DFT results

## Al4NiPtIr2 (P4mm)
GGA-PBEsol results
mean atomic volume: 13.2 Å3/atom

## GaAlIn3SbAs4 (Cm)
GGA-PBEsol results
mean atomic volume: 27.0 Å3/atom

## NbTa2AsP2 (Amm2)
r²SCAN+D3(BJ)-ATM results
mean atomic volume: 16.2 Å3/atom

## Al2InZr (I-4m2)
PET-MAD-S 1.6 (machine-learned potential) results
mean atomic volume: 18.8 Å3/atom

## CoBaO2 (P3121)
GGA-PBEsol results
mean atomic volume: 15.7 Å3/atom
measured: volume 16.62 Å³/atom (diffraction)

## TaHf4N4 (I4/m)
GGA-PBEsol results
mean atomic volume: 12.3 Å3/atom

## Mg2Au4SiGeS6Se2 (Cm)
PET-MAD-S 1.6 (machine-learned potential) results
mean atomic volume: 22.4 Å3/atom

## Cu13Au2 (P-1)
EAM (force field) results
mean atomic volume: 12.3 Å3/atom

## Al2NiNb (I-4m2)
r²SCAN results
mean atomic volume: 14.5 Å3/atom

## In2Al10P4Bi3As5 (P1)
MACE-MPA-0 (machine-learned potential) results
mean atomic volume: 25.3 Å3/atom

## W2Fe3V3Hf4 (R-3m)
r²SCAN results
mean atomic volume: 16.0 Å3/atom

## NaCs2As (P63/mmc)
MACE-MPA-0 (machine-learned potential) results
remark: doubtful: it relaxed to a cell whose proportions differ from the given one's by over 8%
mean atomic volume: 44.5 Å3/atom

## BiSc3Se4TeS (Cm)
rev-vdW-DF2 results
mean atomic volume: 25.7 Å3/atom

## Cu5Zr3 (P4/mmm)
r²SCAN results
mean atomic volume: 15.8 Å3/atom

## Zr2CaSrO6 (Pmn21)
PET-MAD-S 1.6 (machine-learned potential) results
mean atomic volume: 13.4 Å3/atom

## Ag2Ca3Ge4 (C2/m)
MACE-MPA-0 (machine-learned potential) results
mean atomic volume: 22.8 Å3/atom

## Rh2CoFeTi8 (I4/mmm)
SOGGA11 results
mean atomic volume: 15.5 Å3/atom

## ordered Ba0.5Sr0.5Cd (R3m)
r²SCAN results
mean atomic volume: 42.6 Å3/atom

## GaTi3 (Pmmn)
r²SCAN+rVV10 results
mean atomic volume: 16.1 Å3/atom
measured: GaTi3 (P63/mmc): volume 16.54 Å³/atom (diffraction)

## Rh4Ti4As3P (P-43m)
r²SCAN results
mean atomic volume: 16.5 Å3/atom

## Sn2Ag2Au (I4mm)
r²SCAN results
mean atomic volume: 21.4 Å3/atom

## anhydrous lithium hydroxide (LiOH) (Ama2)
HSE results
mean atomic volume: 7.7 Å3/atom
measured: LiOH (P4/nmm): volume 9.08 Å³/atom (diffraction)

## Ag4Au (I4/m)
r²SCAN results
mean atomic volume: 17.4 Å3/atom

## Al6CuAgNi2 (P3m1)
MACE-MPA-0 (machine-learned potential) results
mean atomic volume: 15.0 Å3/atom